First-principles data

HfSiTe (P4/nmm), Zr substituting for Hf, 12.5% Zr by PBE+D3(BJ) → N(E) within ~0.4 eV of EF 0.194 states/eV per atom
Mo3Se2S4, neutral S-on-Se antisite in a sheet, 36-atom cell by HSE06 → calculated largest energy gap near the Fermi level 2.132 eV, calculated ε(lowest unoccupied) − ε(highest occupied) 2.132 eV
Si₅C₃Ge₂ (Cm) by GFN1-xTB (tight binding) → N(E) within ~0.4 eV of EF 0.112 states/eV per atom
(101̄0)-oriented wurtzite AlP surface, 16.7-Å-thick slab by HSE06 → IP 6.15 eV
Ba4Y2ScInSe10 (Cm) by PBEsol → calculated Eg 1.35 eV
LaPt2Si2 (I4/mmm), neutral La interstitial, 25-atom cell by PBEsol → largest displacement magnitude among host-lattice atoms 1.564 Å
(010)-oriented Ca₂SnO₄ surface (Pbam), 14.5-Å-thick slab by PBE → IP 5.05 eV
(010)-oriented Pt₂AgCu₃ surface (Amm2), 3.7-Å-thick slab by r2SCAN (remark: doubtful: it includes the strain energy of another functional's geometry) → γ_surf 1.60 J/m^2
BaH2 (Pnma), (100) surface, 16.6 Å film by PBEsol → IP 4.58 eV
WMoSe₄ (Pmma), nanosheet, 2-layer by PBE+D3(BJ) → calculated Eg 1.12 eV; vs lab value: Mo0.5W0.5Se2 (monolayer, P63/mmc): optical gap = 1.57 eV (monolayer, 300 K, photoluminescence)
CoTiO3 (R-3) by r2SCAN → cell volume per atom 10.2 Å3/atom; vs lab value: volume = 10.27 Å³/atom (diffraction)
Co₃Pd₂ (I4/mmm) by MACE-MPA-0 (machine-learned potential) (remark: without LO-TO splitting) → highest optical phonon frequency at Γ 219 cm⁻¹
(100)-oriented Ba₂CdAs₂ surface (Cmc2₁), 4.6-Å-thick slab by HSE06@PBE → electron affinity (EA) 1.42 eV
AlSb (P3m1), neutral Sb vacancy, under +1% of biaxial strain in the (0001) plane, 36-atom cell by PBE → mean outward relaxation of the nearest neighbours around the defect -0.292 Å, largest displacement magnitude among host-lattice atoms 0.693 Å
CsRbSnBr₃I₃ (C2) by PBE (remark: doubtful: it includes the strain energy of another functional's geometry) → enthalpy of formation -1.15 eV/atom
Nb (Im-3m), (110) surface, 9.3 Å film by PBE → avg. NN distance rNN 2.769 Å, film thickness (nucleus to nucleus) 6.811 Å, min. internuclear distance 2.769 Å